Calculated properties

Calculations on a 2D form of MoO$_{3}$-II [P2$_{1}$/m] (2 ML) with vdW-DF-cx yield an electron affinity of 6.71 eV. In experiments on MoO3 (Pnma), the electron affinity is 6.4 eV.
Calculations on a $\mathrm{Vac_{Nb}}^{0}$ center in Ta$_{2}$NbC$_{3}$ [P$\bar{3}$m1] (24-atom supercell, referenced to the pure elements) with DFT-LDA yield a defect formation energy of 4.98 eV.
With DFT-LDA, we obtain for the (010) surface of TiPdSi2 [P21/m] (3.5 Å film) (remark: doubtful: it includes the strain energy of another functional's geometry) a surface energy per unit area of 1.78 J/m^2.
With GGA-PBEsol, we obtain for a $\mathrm{Si_{Ge}}^{0}$ center (site 4 of 5) in SnSi$_{4}$Ge$_{5}$ [Cm] (30-atom supercell, referenced to the pure elements) (remark: doubtful: it includes the strain energy of another functional's geometry) a defect formation energy of -0.01 eV.
With GGA-PBEsol, we obtain for a $\mathrm{Sb_{Te}}$ center (site 5 of 5) in Cd$_{4}$ZnTe$_{5}$ [Cm] (substitution level 1/15) a theoretical widest band gap in the vicinity of the Fermi level of 0.406 eV and a theoretical HOMO-LUMO energy gap ΔE$_{HL}$ of 0.000 eV. Experimentally, undoped Cd4ZnTe5 (alloy, F-43m) has a band gap of 1.57 eV (300 K, optical transmission cut-on).
Calculations on the (010) surface of Ge5STe4 [Cm] (6.1 Å film) with GGA-PBEsol yield an ionization potential of 4.59 eV.
With GGA-PBEsol, we obtain for Ga$_{3}$P$_{2}$As [Cmc2$_{1}$] a ΔH$_{f}$ of -0.36 eV/atom.
With GGA-PBEsol, we obtain for the CuPt-ordered InGaAs$_{2}$(11$\bar{2}$0) surface (10.4 Å thin film) an electron affinity of 4.17 eV.
Calculations on the Ca$_{2}$As(100) surface [I4/mmm] (4.6 Å thin film) with SevenNet-l3i5+D3(BJ) (machine-learned potential) yield a surface energy per unit area of 0.41 J/m^2.
Calculations on the ZnGeN$_{2}$(010) surface [P2$_{1}$/c] (6.4 Å thin film) with RPBE yield a theoretical E$_{g}$^dir of 1.719 eV. In the lab, ZnGeN2 (Pna21) shows a band gap of 3.4 eV (vapor-liquid-solid grown, photoluminescence).
With B3LYP, we obtain for a $\mathrm{Y_{La}}$ center in 3R-LaCuO$_{2}$ (substitution level 1/8) a theoretical widest band gap in the vicinity of the Fermi level of 4.393 eV and a theoretical HOMO-LUMO energy gap ΔE$_{HL}$ of 4.393 eV.
Calculations on the (100) surface of ScNbSi2 [Pmn21] (3.7 Å film) with rVV10 yield an electron affinity of 4.21 eV.
Calculations on a $\mathrm{Cl_{O}}$ center in rutile RuO$_{2}$ (with 25% chlorine) with r2SCAN meta-GGA (remark: doubtful: the average over energy may be far from the value at the Fermi level itself, and can even change the other way) yield a mean density of states in a window of roughly ±0.4 eV centred on E$_{F}$ of 0.495 states/eV per atom.
With optB88-vdW, we obtain for AlInN2 [P-4m2] a V/N of 13.3 A^3/atom.
Calculations on the RbGeCl$_{3}$(100) surface [P2$_{1}$/m] (5.5 Å thin film) with HSE06@PBE yield a theoretical E$_{g}$^dir of 4.912 eV. Measurements on bulk RbGeCl3 (P21/m) find an optical gap of 3.9 eV (powder, UV-visible absorption edge).
With GGA-PBEsol, we obtain for Li2In5Ag [I4/mmm] a theoretical band-gap energy of 0.00 eV.
Calculations on trigonal Se with PBE+D3(BJ) yield a lattice parameter a of 4.127 angstrom and a cell parameter along the c axis of 5.119 angstrom. When it is measured, a = 4.366, c = 4.954 Å (hexagonal A8).
Calculations on the (100) surface of AlSc4N5 [I4/m] (3.5 Å film) with r2SCAN meta-GGA yield an electron affinity of 2.18 eV.
With r2SCAN meta-GGA, we obtain for Sn substituting for Ga in InGaAl2Sb4 [Amm2] (1 in 4) a substitutional energy of 0.97 eV.
With r2SCAN meta-GGA, we obtain for Pd substituting for Ag (next to 12 Ag) in Ag3Cu2In [P-6m2] (1 in 12) a substitutional energy of -0.34 eV.
Calculations on a $\mathrm{Vac_{Sb}}^{0}$ center (next to 3 Ga and 1 In) in In$_{2}$GaSbAs$_{2}$ [P3m1] (36-atom supercell, referenced to the pure elements) with GGA-PBE yield a defect formation energy of 2.06 eV.
Calculations on Se substituting for N (site 1 of 6) in Hf2TiNb3N6 [P3m1] (1 in 24) with PET-OMAD-S (machine-learned potential) yield a substitutional energy of 5.23 eV.
With r2SCAN meta-GGA, we obtain for the HfNbAlC(10$\bar{1}$0) surface [P$\bar{3}$m1] (13.9 Å thin film) (remark: doubtful: it includes the strain energy of another functional's geometry) a surface energy per unit area of 2.74 J/m^2.
Calculations on a neutral Ge vacancy (next to 2 Ge and 2 Sn) in SnSi2Ge3 [Imm2] (30-atom cell, from the pure elements) with r2SCAN meta-GGA (remark: doubtful: it includes the strain energy of another functional's geometry) yield a defect formation energy of 2.21 eV.
With r2SCAN meta-GGA, we obtain for In$_{3}$Al$_{3}$AsP$_{5}$ [Cm] (remark: doubtful) an electron effective mass m* of 0.36 m_0.
Calculations on the CuPt-ordered Ga$_{2}$PAs(11$\bar{2}$0) surface (8.0 Å thin film) with WC yield an ionization potential of 5.19 eV.
Calculations on a $\mathrm{C_{P}}$ center (next to 1 Mg and 3 Sn) in MgSnP$_{2}$ [P3m1] (substitution level 1/18) with vdW-DF-cx (remark: doubtful) yield a net magnetic moment of the simulation cell (spin only) of 0.011 μ_B and a largest on-site spin moment of 0.001 μ_B.
Calculations on a neutral Si vacancy (site 2 of 2) in Ge3Si2C3 [P3m1] (32-atom cell, from the pure elements) with PBE+D3(BJ) (remark: doubtful: it includes the strain energy of another functional's geometry) yield a defect formation energy of 0.41 eV.
With GGA-PBE, we obtain for Li$_{2}$GeO$_{3}$ [Cmc2$_{1}$] a ΔH$_{f}$ of -1.93 eV/atom.
Calculations on a $\mathrm{Sn_{Zr}}$ center (site 1 of 2) in HfZr$_{3}$O$_{8}$ [Amm2] (substitution level 1/6) with SevenNet-l3i5+D3(BJ) (machine-learned potential) yield a substitutional energy of 5.34 eV.
Calculations on HfSnS$_{4}$ [Imma] with GGA-PBEsol yield a lattice parameter a of 7.226 angstrom, a b-axis lattice constant of 7.295 angstrom and a cell parameter along the c axis of 10.40 angstrom.
With GFN1-xTB (tight binding), we obtain for Si$_{6}$GeC$_{5}$ [Cm] a mixing energy relative to SiGe and SiC in the Imm2 structure of 91.30 meV atom⁻¹.